Computed values

The (010) surface of AgAlSSe (Cc) (12.5 Å film) was studied in PBE+D3(BJ), where its electron affinity χ equals 4.09 eV.
the (001) GeSi3O8 surface (#71) (9.2 Å film) was studied in HSE06@PBE, where its electron affinity χ equals 4.91 eV.
A two-dimensional structure of BN (#187) (1 layer) was studied in DFT (LDA) (remark: doubtful: the pseudopotential, basis or grid may have caused an error), where its electron affinity χ equals 1.59 eV. In the lab, BN (cubic, F-43m) shows an electron affinity of -0.3 eV.
Within DFT-HSE06, a sheet of MoSTe (P-3m1) (1 layer) (remark: doubtful) is found to have an electron affinity χ of 3.15 eV.
Within r²SCAN+rVV10, a two-dimensional structure of MoWS2Se2 (#6) (1 layer) (remark: doubtful) is found to have an electron affinity χ of 4.39 eV.
Within PBE0@PBE, the (10-10) surface of wurtzite ZnS (P63mc) (13.3 Å film) is found to have an electron affinity χ of 3.19 eV. As measured, ZnS (zincblende, F-43m) has an electron affinity of 3.9 eV.
the (11-20) In4NP3 surface (#160) (8.1 Å film) was studied in DFT-PBE, where its electron affinity χ equals 4.46 eV.
A two-dimensional structure of 2H-WS2 (2 layers) was studied in HSE06@PBE, where its electron affinity χ equals 3.59 eV. As measured, WS2 (R3m) has an electron affinity of 3.62 eV (film, 1 layer, inverse photoemission with UPS).
Within DFT-PBEsol, the (11-20) Si2CGe surface (#160) (3.4 Å film) is found to have an electron affinity χ of 4.21 eV.
Within DFT-r2SCAN, the (11-20) surface of TlYS2 (R-3m) (7.9 Å film) is found to have an electron affinity χ of 2.79 eV.
the (100) trirutile Ta2MgO6 surface (4.7 Å film) was studied in DFT-PBEsol, where its electron affinity χ equals 4.77 eV.
the (10-10) 2H-GaSb surface (7.5 Å film) was studied in DFT-PBEsol, where its electron affinity χ equals 4.09 eV. In the lab, GaSb (zinc blende, F-43m) shows an electron affinity of 4.06 eV.